Simulation summary

Pb5STe4 in R3m, #160 by DFT-PBEsol -> mean atomic volume 41.2 Å³/atom
Au (gold), uniaxial [110] strain of +3% by MACE-MPA-0 (machine-learned potential) -> mean atomic volume 18.1 Å³/atom; vs measured: unstrained Au (Fm-3m): volume = 16.88 Å³/atom (293 K, diffraction)
LaNiIn3 in I-4m2, #119 by DFT-HSE06 -> calculated band gap Eg 0.00 eV
Ir2PtNi in I-4m2, on the lattice of Ir2CoNi by DFT-PBEsol (remark: without LO-TO splitting) -> highest Γ-point phonon frequency 279 cm^-1
B20 RhSi in P213 by PET-OMAD-S (machine-learned potential) -> mean atomic volume 12.7 Å³/atom; vs measured: RhSi (P21/c): volume = 13.04 Å³/atom (diffraction)
Fr2Ga2Sb2O in C2/m, #12 by DFT-HSE06 -> calculated direct gap Eg,dir 0.993 eV
BVO4 in I41/amd, #141 by DFT-HSE06 -> calculated direct gap Eg,dir 2.425 eV
LaPbSbO6 in P312, at 20 GPa by BLYP -> calculated band gap Eg 2.33 eV
Sr2CdSi in Amm2, #38 by PET-OMAD-S (machine-learned potential) -> lowest q = 0 optical phonon frequency ν_opt (minus sign if imaginary) 84.33 cm^-1
RuSn2 in I4/mcm, #140, (100) in-plane biaxial strain of +0.8% by PET-OMat-S (machine-learned potential) -> mean atomic volume 20.3 Å³/atom; vs measured: unstrained RuSn2 (I4/mcm): volume = 19.37 Å³/atom (diffraction)
Ti3InN in Pm-3m, #221, uniaxial [001] strain of +1.5% by DFT-PBEsol -> energy relative to the unstrained structure -0.384 meV/atom, longitudinal stress in uniaxial tension (+) or compression (−) -0.322 GPa
ZrS2 (zirconium(IV) sulfide) in C2/m, #12 by DFT-PBEsol (remark: doubtful) -> static dielectric constant ε0 42.9; vs measured: ZrS2 (CdI2 type, P-3m1): static permittivity = 34.5 (in the basal plane, 298 K, infrared reflectance)